Formula  Symmetry  experiment  Method  Remark  Result
F6K2Ti  P-3m1  -  r2SCAN+rVV10  -  K quadrupolar asymmetry parameter ηQ 0.00; nuclear quadrupole coupling constant of potassium-39 0.37 MHz
KNa2O4Ta  P2/c  -  r²SCAN  -  ΔEf -2.45 eV/atom
IrPa3  Pnma  -  r²SCAN  -  ΔEf -0.38 eV/atom
B3IrNb  Cmcm  -  r²SCAN  -  ΔEf -0.53 eV/atom
NH4Na2I3  Cm  -  r2SCAN+rVV10  without LO-TO splitting  highest optical phonon frequency at Γ 3492 cm^-1
Bi2CsPd2  I4/mmm  -  r2SCAN+rVV10  -  ΔEf -0.33 eV/atom
ordered Sn0.5Ge0.5O2  P2/c  -  r²SCAN  -  ΔEf -1.81 eV/atom
AuLi3S2  Ibam  volume = 17.04 Å³/atom (153 K, diffraction)  r²SCAN  -  cell volume per atom 17.1 Å3/atom